Within LDA, tetragonal Ge2O6TiZr in P4mm, No. 99 is found to have a lowest optical phonon frequency at Γ (imaginary shown as negative) of -183.5 cm⁻¹.

cubic HfMg4N4 in P-43m, No. 215 was studied in PBE (remark: without LO-TO splitting), where its highest phonon wavenumber at q = 0 (without LO–TO splitting) equals 658 cm⁻¹.

Within PBE, an ultrathin sheet of GaTe is found to have a me* of 0.27 m₀.

wurtzite GaP in P63mc was studied in HSE06, where its calculated band gap equals 2.1 eV. As measured, GaP (P63mc) has a band gap of 2.19 eV (nanostructure, film, 10 K, photoluminescence excitation).

Within LDA, Ga4Al3Sb7 in R3m (remark: doubtful: it includes the strain energy of another functional's geometry) is found to have an E_form of -0.1 eV atom⁻¹.

Within PBE+D3, cubic CdF8Sr3 in Pm-3m, No. 221 is found to have an E_form of -3.7 eV atom⁻¹.

Within LDA, tetragonal CdFeMnPb in P4mm, No. 99 is found to have a total magnetic moment per atom of 1.4 Bohr magnetons per atom.

rhombohedral Al2AsP in R3m, No. 160 was studied in RPBE, where its atomic volume equals 23 Å^3/atom.

wüstite (FeO) was studied in PBEsol, where its total magnetic moment per atom equals 2.0 Bohr magnetons per atom.

Within HSE06@PBE, WMo3S8 in Pmm2 (at 1.5 GPa) is found to have a calculated band gap of 1.2 eV.

Within PBEsol, Ag3Cu3Sn2 in Pm (-1.5% biaxial strain in the (001) plane) is found to have a unit-cell edge length a of 4.995 Å, a b-axis length of 4.451 Å, a lattice parameter c of 5.713 Å, a calculated density of 9.830 g/cm³, an average distance from each atom to its closest neighbor of 2.728 Å and a shortest Sn–neighbor distance in the first coordination shell of 2.729 Å.

yavapaiite-type BaMoO8P2 (uniaxial [001] strain of +2%) was studied in MACE-MPA-0 (machine-learned potential), where its E_strained − E_unstrained equals 1.559 meV per atom and its applied uniaxial stress (σ > 0 for tension) equals 1.729 GPa.